DFT results

HSE06 run on SrLa2Cu (space group P4mm, No. 99) finished: calculated energy gap = 0.00 eV
PBEsol run on Ge4SSeTe2 (space group R3m, No. 160), at 4.5 GPa (remark: doubtful: the gap is so narrow that the bands may be crossed or inverted) finished: calculated energy gap = 0.05 eV
HSE06 run on NaGaAs (space group C2/m), +3.38% shear strain between [001] and [010] finished: calculated energy gap = 0.63 eV
HSE06 run on AgAl2O3Br (space group Cm, No. 8) finished: calculated energy gap = 1.95 eV
HISS run on Zn4Si (space group I4/m), on the lattice of Al4Si finished: calculated energy gap = 0.00 eV
HSE06 run on CaAl2C2 (space group P-3m1, No. 164) finished: calculated energy gap = 1.59 eV
HSE06 run on Pt2Al (space group Fm-3m, No. 225), on the lattice of Au2Al finished: calculated energy gap = 0.00 eV
r²SCAN0 run on Al2PAs (space group P-4m2, No. 115), -1% biaxial strain in the (110) plane finished: calculated energy gap = 2.93 eV
HSE06 run on GaAl2BSb4 (space group Pmm2, No. 25) finished: calculated energy gap = 0.67 eV
HSE06 run on La4GePTe2 (space group P2/m) finished: calculated energy gap = 0.00 eV
HSE06 run on NaKHgTe (space group F-43m, No. 216) finished: calculated energy gap = 1.89 eV
HISS run on In2Ga2AsSbP2 (space group Pm), at 1 GPa finished: calculated energy gap = 1.11 eV
M05-2X run on BaB2HfO6 (space group R-3, No. 148), -1% uniaxial strain along [11-20] finished: calculated energy gap = 9.77 eV
DD-RSH-CAM run on PbS (lead sulfide) (space group P21/m, No. 11), at 6 GPa finished: calculated energy gap = 0.58 eV; vs measured: PbS (phase not stated) at ambient pressure: band gap 0.41 eV (bulk value)
PBEsol+D3(BJ) run on ZnSiN2 (zinc silicon nitride) (space group I-42d, No. 122), at 4.5 GPa finished: calculated energy gap = 3.23 eV
r2SCAN run on ZrNBr (zirconium nitride bromide) (space group P4/nmm, No. 129) finished: calculated energy gap = 2.60 eV
DD-r²SCANH+SOC run on Li3H3I2ClBr3 (space group Cm, No. 8) finished: calculated energy gap = 6.58 eV
HSE06 run on IrRu2 (space group I4/mmm) finished: calculated energy gap = 0.00 eV
LDA run on NaLiCuPS4 (space group I-4, No. 82), -1.6% biaxial strain in the (001) plane finished: calculated energy gap = 2.01 eV
HISS run on BeSe (beryllium selenide) (space group P4/nmm, No. 129), -0.5% uniaxial strain along [100] finished: calculated energy gap = 3.91 eV; vs measured: unstrained BeSe (F-43m): band gap 4.2 eV
r2SCAN run on ZnAlBO4 (space group I-4, No. 82) finished: calculated energy gap = 4.75 eV
HISS run on TaNb2Pt3Al6 (space group Cmmm, No. 65) finished: calculated energy gap = 0.00 eV
PBEsol0 run on Ge2SeTe (space group R3m, No. 160), +3% biaxial strain in the (0001) plane finished: calculated energy gap = 1.36 eV
r2SCAN run on Mg8SeSTe6 (space group Pm, No. 6), +1% uniaxial strain along [010] finished: calculated energy gap = 3.08 eV
PBEsol run on MgCdHg2Te4 (space group Cm, No. 8) (remark: doubtful: the gap is so narrow that the bands may be crossed or inverted) finished: calculated energy gap = 0.07 eV
HSE06 run on VO (vanadium monoxide) (space group P4/nmm, No. 129), +2.25% shear strain between [100] and [001] finished: calculated energy gap = 0.00 eV
HSE06 run on Hg3Zn2Se5 (space group R3m, No. 160) finished: calculated energy gap = 0.38 eV
LDA run on zinc-blende SiGe, -1% biaxial strain in the (110) plane finished: calculated energy gap = 0.31 eV; vs measured: Si0.5Ge0.5 (alloy, amorphous): optical gap 1.45 eV (film, hydrogenated a-Si,Ge:H, about 50 at.% Ge, glow discharge, Tauc plot)
rev-vdW-DF2 run on Cd5Se4Te (space group C2/m, No. 12) finished: calculated energy gap = 0.00 eV; vs measured: CdSe0.8Te0.2 (alloy, P63mc): band gap 1.56 eV (film, optical absorption)
HSE06 run on PdInAgCu (space group P4mm), on the lattice of PdAuAgCu finished: calculated energy gap = 0.00 eV
HISS run on KAgC2 (space group P4/mmm, No. 123), -0.75% biaxial strain in the (110) plane finished: calculated energy gap = 3.71 eV
M11 run on GeSiC2 (space group P-6m2, No. 187), +0.5% uniaxial strain along [11-20] finished: calculated energy gap = 6.46 eV